Computed values

Ga2CuInO4 (space group P-6m2), As(O) (next to 3 Ga and 1 In), As doping level: 6.25%
functional: GGA-PBEsol
theoretical E_LUMO − E_HOMO: 0.000 eV

TiZrHf2O8 (space group Pm), In(Hf) (site 1 of 2), 1-in-4 replacement
functional: GGA-PBEsol
unit cell dimension a: 5.735 Å
unit-cell edge length b: 3.409 Å
c lattice constant: 7.331 Å
doped-site bond distance d_avg, averaged over the 7 nearest neighbours: 2.211 Å
volumetric strain based on volume per atom: 1.205 %

Fe6ZrSiGe5 (space group P-6m2)
functional: MACE-MPA-0 (machine-learned potential)
polycrystalline transverse sound velocity: 3.402 km/s
Debye temperature from elastic constants: 471.4 K

high-temperature tetragonal niobium oxyphosphate
functional: GGA-PBE
unit cell dimension a: 6.481 Å
c lattice constant: 4.193 Å

NbTaAl2O8 (space group Cm)
functional: MACE-MPA-0 (machine-learned potential)
ΔHf: -2.8 eV atom⁻¹

ordered Hf0.5Zr0.5O2 (space group I41/a), (1 1 0) surface, slab thickness = 3.6 Å
functional: GGA-PBE
surface energy: 0.8 J/m2

HfSiSe (hafnium silicon selenide) (space group P4/nmm), (1 0 0) surface, slab thickness = 7.2 Å
functional: GGA-PBEsol
surface energy: 1.7 J/m2

ordered Ge0.8Si0.2 (space group I-4m2), V(Ge)^× (site 2 of 5), 50 atoms per supercell
functional: r²SCAN
average displacement of first-nearest-neighbor atoms away from the defect site: -0.283 Å
largest displacement of a host atom: 0.394 Å

HfTiSi2 (space group Pmn21)
functional: rSCAN
D(E) averaged from about 0.2 eV below to about 0.2 eV above EF: 0.239 states/eV per atom

ordered Ge0.4Si0.6 (space group C2/m), P(Ge) (next to 3 Ge and 1 Si), 1-in-12 replacement
functional: r²SCAN
ΔE_sub: 0.5 eV

CdCoF4 (space group Cmmm), (010) surface, 13.9 Å film
functional: RPBE
net magnetic moment μ: 0.5 μB per atom

AlPO4 (aluminum phosphate) (space group I-4), V(P)^×, 48-atom supercell at -1.5% (001) epitaxial strain
functional: HSE
remark: doubtful
theoretical largest gap near EF: 2.958 eV
measured: undoped AlPO4 (phase not stated): optical gap = 8.1 eV

Ga4TeSeS2, atomically thin sheet
functional: GGA-PBE
remark: doubtful
electron affinity χ: 3.9 eV

YScO3 (yttrium scandate) (space group R3)
functional: GGA-PBEsol
cell volume per atom: 13 Å³/atom

BiSnSbSe4 (space group R3m), V(Sn)^×, supercell size: 28 atoms, reference: pure elements
functional: revTPSS
remark: doubtful: it includes the strain energy of another functional's geometry
energy of formation: 1.9 eV

AgCuS (silver copper sulfide) (space group Cmcm)
functional: GGA-PBE
unit cell dimension a: 3.972 Å
unit-cell edge length b: 6.840 Å
c lattice constant: 8.467 Å
measured: a = 4.06, b = 6.66, c = 7.99 Å (diffraction, on the paper's own axes)